Computed values

crystal  space group  case  expt.  method  remark  result
CrRe11B4  Amm2  -  -  GGA-PBE  -  maximum spin magnetic moment on a single atom 0.000 μB
ordered NiGe0.25Si0.75  Pm  biaxially strained by +0.8% in the (001) plane  -  GFN1-xTB (tight binding)  doubtful: it relaxed to a cell whose proportions differ from the given one's by over 8%  E(ε) − E(0) 0.654 meV per atom; mean in-plane normal stress in the tension-positive convention 1.049 GPa
L10 AlMn  -  -  a = 2.77, c = 3.54 Å (τ, tetragonally distorted CsCl type); AlMn (τ (L1_0), P4/mmm): density = 5.2 g/cm³  GGA-PBE  -  unit cell dimension a 2.751 Å; cell length c 3.494 Å; ρ 5.145 g/cm3; average nearest-neighbor distance 2.615 Å
GdRhZn  Pnma  -  -  PBE+U  -  ΔEf -0.66 eV/atom
LaMn2Si2  I4/mmm  -  -  PET-OMat-S (machine-learned potential)  -  ΔEf -0.57 eV/atom
c-BAs  -  -  volume = 13.63 Å³/atom (diffraction)  GGA-PBE  -  mean atomic volume 14.0 Å³ per atom
ordered Sn0.5Si0.5O2  Cmmm  +2.25% shear deformation between [001] and [010]  -  r²SCAN  -  average nearest-neighbor distance 1.827 Å; shortest Sn–neighbor distance in the first coordination shell 2.013 Å; longest Sn–X distance (X = first-shell neighbor) 2.071 Å
Fe6CoPt  P4/mmm  biaxially strained by +1% in the (001) plane  -  EAM (force field)  -  E(ε) − E(0) 1.596 meV per atom; mean in-plane normal stress in the tension-positive convention 2.205 GPa
CuSbS2  R3m  -  CuSbS2 (Pnma): formation enthalpy = -119 kJ/mol (298 K, EMF)  DFT-LDA  -  ΔEf -0.13 eV/atom
TiC  P63/mmc  -  TiC (Fm-3m): volume = 10.13 Å³/atom (diffraction)  GFN1-xTB (tight binding)  -  mean atomic volume 10.5 Å³ per atom
tetragonal BaTiO3  P4mm  -  -  DFT-LDA  doubtful: it includes the strain energy of another functional's geometry  total-energy difference E − E_R3m 0.14 meV per atom
Cs2HBr  P4/mmm  -  -  PET-MAD-S 1.6 (machine-learned potential)  -  elastic stiffness c11 32.64 GPa; elastic stiffness c12 2.93 GPa; elastic stiffness c13 2.53 GPa; elastic stiffness c33 35.50 GPa; elastic stiffness c44 -2.69 GPa
HfNbV2O8  P2/m  -  -  revPBE  doubtful: it includes the strain energy of another functional's geometry  ΔEf -2.51 eV/atom
W2Mo2S5Se3  -  sheet  -  r²SCAN  doubtful  electron affinity 3.80 eV
Sb  Im-3m  -  Sb (R-3m): volume = 30.21 Å³/atom (299 K, diffraction)  r²SCAN  -  mean atomic volume 26.8 Å³ per atom
RbNiCl3  P63/mmc  -1.5% biaxial strain in the (0001) plane  unstrained RbNiCl3 (P63/mmc): ordered moment = 1.2 μB (for Ni, neutron diffraction)  r²SCAN  -  maximum spin magnetic moment on a single atom 1.595 μB; E(ε) − E(0) 1.776 meV per atom; mean in-plane normal stress in the tension-positive convention -0.797 GPa